Calculations on Na3BaLuSe4 (space group P-43m) (+0.5% uniaxial strain along [001]) with HSE06@PBE yield a theoretical band gap of 3.2 eV.

With PBE, we obtain for InGa2PAs2 (space group P3m1) a bulk modulus of 59 GPa.

Calculations on Nb4CN3 (space group P-3m1) (ε_biax = -0.8% in the (11-20) plane) with PBE yield a volume of 11 Å³/atom.

With GFN1-xTB (tight binding), we obtain for rock-salt TiN (pressurized to 12 GPa) a volume of 9 Å³/atom. In experiments on TiN (Fm-3m) at ambient pressure, the volume is 9.49 Å³/atom (diffraction).

Calculations on HfGeN2 (space group P4/mmm) with PBE yield a volume of 12 Å³/atom.

With PBE+U, we obtain for Tl2NiF5 (space group Cmcm) a net moment of 0.0 μB/atom.

With PBEsol, we obtain for ordered Cd0.875Mg0.125Se (space group P3m1) a volume of 28 Å³/atom.

Calculations on TaP (space group P-6m2) (on the lattice of MoP) with PBEsol yield a resistivity times mean free path, ρλ (in the basal plane) of 47.06 10⁻¹⁶ Ω m² and a resistivity times mean free path, ρλ (along c) of 29.43 10⁻¹⁶ Ω m².

With rev-vdW-DF2, we obtain for CrVSe2Te2 (space group P-6m2) (+3% biaxial strain in (0001), no Poisson relaxation) a mean distance to the nearest neighbour of 2.593 Å, a shortest distance from Se to its first shell of neighbours of 2.501 Å and a longest distance from Se to its first shell of neighbours of 2.501 Å.

Calculations on YSc2AlN4 (space group P2/m) with PBEsol yield a volume of 11 Å³/atom.

Calculations on Ga3Al3AsP5 (space group P1) (pressurized to 1 GPa) with PBE yield a hole mass (harmonic mean over directions) of 0.264 m_e.

Calculations on HfVO4 (space group Pc) (ε_biax = -3% in the (001) plane) with SCAN yield a largest spin moment on one atom of 0.996 μB.

Calculations on KCuSeO6 (space group P312) (pressurized to 12 GPa) with mBJ yield a mean electron mass of 2.58 m_e.

With PBEsol, we obtain for an ultrathin sheet of SnS2 (ε_biax = +0.75% in plane) an electron affinity of 5.4 eV.

With r2SCAN, we obtain for hexagonal K3Bi (space group P63/mmc) a volume of 45 Å³/atom. Experimentally, it has a volume of 45.17 Å³/atom (diffraction).

Calculations on Ga2InBi3 (space group P-3m1) with r2SCAN yield a density of states within about 0.2 eV of the Fermi level of 0.460 states/eV per atom.